Calculated properties

r2SCAN+D3(BJ) predicts that a sheet of Mo4S5SeTe2 (Cm) (1 layer) (remark: doubtful) has an electron affinity χ of 3.71 eV. PBE predicts that the (11-20) Ga3InP4 surface (No. 156) (t_film = 9.9 Å) has an electron affinity χ of 3.85 eV. PET-OMat-S (machine-learned potential) predicts that the neutral Va(Ge) defect in CaGe2Ru2 (No. 139) (25-atom supercell, referenced to the pure elements) has a formation enthalpy of 3.82 eV. PBE gives the (101) surface of L10 NiFe (P4/mmm) (8.2 Å film) a surface energy per unit area of 2.14 J/m². Experimentally, LaSe (Fm-3m) has a volume of 27.60 Å³/atom (diffraction). PBEsol gives lanthanum monoselenide (No. 71) an atomic volume of 27.3 A^3/atom. HSE06@PBE predicts that the (100) AlInSe4Tl2 surface (No. 121) (t_film = 4.0 Å) has a calculated min. direct gap of 1.671 eV. HSE06 predicts that a (001) slab of lead monoselenide (around 9 angstroms thick, outermost lead swapped out for barium) has a calculated min. direct gap of 1.840 eV. LDA predicts that the (100) PbSe5Sn4 surface (No. 139) (t_film = 8.5 Å) has a surface energy per unit area of 0.41 J/m². PBE+D3(BJ) gives a freestanding sheet of Hf2S8SnTi (No. 8) (1-layer slab) an electron affinity χ of 5.68 eV. PBEsol predicts that the (11-20) 1H-AlCaSi surface (No. 187) (t_film = 12.6 Å) has a vacuum work function of 4.17 eV. PBEsol predicts that a freestanding sheet of Bi2SeTe2 (remark: doubtful) has an electron affinity χ of 4.85 eV. PBEsol gives Cu substituting for Fe in LiFeP (P4/nmm) (1 in 8) an energy of substitution of 0.85 eV. PBE gives the (010) AlLuN3Sc surface (No. 44) (t_film = 4.5 Å) an electron affinity χ of 2.28 eV. PBEsol predicts that the Cl(O) defect (site 3 of 3) in O8Ru3Ti (No. 65) (substitution level 1/16) has an average DOS within approximately ±0.4 eV of the Fermi level of 0.600 states/eV per atom. PBE0 gives the neutral Va(Nb) defect in NbRbSe3 (No. 6) (supercell size: 30 atoms) a calculated widest gap in the density of states around EF of 0.887 eV and a calculated gap between the highest occupied and lowest unoccupied levels of 0.000 eV. Experiment gives IrSi (Pnma) a volume of 13.99 Å³/atom (diffraction). PBEsol predicts that MnP-type IrSi (Pnma) has an atomic volume of 14.0 A^3/atom.